DFT results

Crystal	Symmetry	Case	Method	Remark	Result	expt.
Ta2Rh2In	I4/mmm	(101) surface, 9.3 Å film	r2SCAN+SOC	-	density of states within about 0.2 eV of the Fermi level 0.813 states/eV per atom	-
Fe7Mn	#139	-	HISS	-	density of states within about 0.2 eV of the Fermi level 0.249 states/eV per atom; spin polarisation near the Fermi level -24.01 %; largest spin moment on one atom 3.785 μB	-
Au2Pd6Zr	#12	-	r²SCAN	-	density of states within about 0.2 eV of the Fermi level 0.375 states/eV per atom	-
Ga5NiPdSr	#44	(010)-oriented surface, 14.2 Å thick	r²SCAN	-	density of states within about 0.2 eV of the Fermi level 0.395 states/eV per atom	-
Au3CuIn	Pmmn	-	HISS	-	density of states within about 0.2 eV of the Fermi level 0.266 states/eV per atom	-
Zn2ZrMg	-	(110) slab, approx. thickness 9 Å, Li instead of the outermost Mg	HSE	-	density of states within about 0.2 eV of the Fermi level 0.460 states/eV per atom	-
Pt2BaAsSb	#11	(010)-oriented surface, 6.9 Å thick	GGA-PBEsol	doubtful: the cell's symmetry or starting geometry may have kept it from a lower structure	density of states within about 0.2 eV of the Fermi level 0.620 states/eV per atom	-
VGeSb	#129	(100)-oriented surface, 3.6 Å thick	DFT-LDA	-	density of states within about 0.2 eV of the Fermi level 0.631 states/eV per atom; spin polarisation near the Fermi level 34.01 %; largest spin moment on one atom 2.097 μB	-
Al5Rh4Ir	#123	(101)-oriented surface, 11.7 Å thick	GGA-PBEsol	-	density of states within about 0.2 eV of the Fermi level 0.411 states/eV per atom	-
BiSnAu	#216	(110)-oriented surface, 9.7 Å thick	vdW-DF-C09	doubtful	density of states within about 0.2 eV of the Fermi level 0.565 states/eV per atom	-
Al2NiIr2Ru3	#123	(110)-oriented surface, 9.6 Å thick	MS1	-	density of states within about 0.2 eV of the Fermi level 0.870 states/eV per atom	-
AlLa6Sb2	#189	-	r²SCAN	-	density of states within about 0.2 eV of the Fermi level 1.217 states/eV per atom	-
Au3Ge2	#2	(100)-oriented surface, 14.7 Å thick	GGA-PBEsol	-	density of states within about 0.2 eV of the Fermi level 0.377 states/eV per atom	-
Zn5Pd2Ir	#139	-	HSE	-	density of states within about 0.2 eV of the Fermi level 0.202 states/eV per atom	-
Cu4Pd4Mn	-	(110) slab, about 11 Å thick, orientation given in the ordered crystal's axes, with gold in place of the outermost copper	r²SCAN	-	density of states within about 0.2 eV of the Fermi level 0.376 states/eV per atom; spin polarisation near the Fermi level -4.78 %; largest spin moment on one atom 4.134 μB	-
La4BBrCl4	#12	(100)-oriented surface, 8.6 Å thick	GGA-PBEsol	-	density of states within about 0.2 eV of the Fermi level 0.452 states/eV per atom	-
Al8In	#139	(001)-oriented surface, 4.0 Å thick	GGA-PBEsol	doubtful	density of states within about 0.2 eV of the Fermi level 0.545 states/eV per atom	-
Ti5Mo3	P4/mmm	(110) surface, 9.0 Å film	DFT-LDA	-	density of states within about 0.2 eV of the Fermi level 1.446 states/eV per atom	-
AlMoHf6	#139	(100)-oriented surface, 11.3 Å thick	r²SCAN	-	density of states within about 0.2 eV of the Fermi level 0.843 states/eV per atom	-
Ir3Co	R-3m	(11-20) surface, 5.4 Å film	HSE	-	density of states within about 0.2 eV of the Fermi level 0.598 states/eV per atom; spin polarisation near the Fermi level 3.68 %; largest spin moment on one atom 2.271 μB	-
Hf2Se3	#15	(010)-oriented surface, 11.1 Å thick	r²SCAN	-	density of states within about 0.2 eV of the Fermi level 0.531 states/eV per atom	-
Cu6Ag	#148	(11-20)-oriented surface, 6.8 Å thick	GGA-PBEsol	-	density of states within about 0.2 eV of the Fermi level 0.349 states/eV per atom	-
IrZr	#63	(001)-oriented surface, 8.6 Å thick	r2SCAN+SOC	-	density of states within about 0.2 eV of the Fermi level 0.723 states/eV per atom	-
Hf5NbRh4	P4/mmm	-	r²SCAN	-	density of states within about 0.2 eV of the Fermi level 0.732 states/eV per atom	-
iridium monosilicide	#14	-	optB88-vdW	-	density of states within about 0.2 eV of the Fermi level 0.107 states/eV per atom	-
Zn2AgBa	#160	(11-20)-oriented surface, 4.5 Å thick	GGA-PBEsol	-	density of states within about 0.2 eV of the Fermi level 0.941 states/eV per atom	-
AuScBa	#129	(100)-oriented surface, 7.2 Å thick	HSE	-	density of states within about 0.2 eV of the Fermi level 0.961 states/eV per atom	-
SnInAu2	#160	(11-20)-oriented surface, 5.9 Å thick	HISS	doubtful	density of states within about 0.2 eV of the Fermi level 0.299 states/eV per atom	-
Al2NiPtTi2	#187	(11-20)-oriented surface, 8.7 Å thick	DFT-LDA	-	density of states within about 0.2 eV of the Fermi level 1.026 states/eV per atom	-
strontium mononitride	#12	(010)-oriented surface, 9.3 Å thick	GGA-PBEsol	-	density of states within about 0.2 eV of the Fermi level 0.513 states/eV per atom	-
PrRh2Si2	I4/mmm	-	r²SCAN	-	density of states within about 0.2 eV of the Fermi level 0.568 states/eV per atom; spin polarisation near the Fermi level 28.21 %; largest spin moment on one atom 2.006 μB	ordered moment 2.99 μB (polycrystal, for Pr, neutron diffraction)
Mg3Ga	P-6m2	(11-20) surface, 4.8 Å film	DFT-LDA	-	density of states within about 0.2 eV of the Fermi level 0.476 states/eV per atom	-